PbSnSTe (C2/m) by HISS -> volume 29.0 Å³ per atom
NaMgSb (P4/nmm) by CAM-B3LYP -> volume 26.9 Å³ per atom; vs experiment: volume = 27.57 Å³/atom (diffraction)
LiCdPS4 (I-4), on the lattice of LiCdPSe4 by r2SCAN meta-GGA -> lowest zone-center optical phonon frequency (negative if imaginary) 65.12 1/cm, relative permittivity εr (electronic contribution, averaged over directions) 4.034, zero-frequency electronic refractive index (directional average) 2.008, ne − no 0.048
Na2Hf2O5 (C2/m), +0.75% uniaxial strain along [100] by r2SCAN meta-GGA -> first-shell O bond distance (max.) 2.620 Å
La2LuAlO6 (P21/c), on the lattice of La2LuScO6 by TASK -> theoretical energy band gap 5.36 eV
Rh2ZnIn (P4/mmm) by DFT (PBEsol) -> volume 14.6 Å³ per atom
Ta4V4AlSn3 (P2/m) by r2SCAN meta-GGA -> theoretical energy band gap 0.00 eV
Cu3InFe2S6 (C2) by PET-OMat-S (machine-learned potential) (remark: not the ground state) -> formation enthalpy -0.35 eV atom⁻¹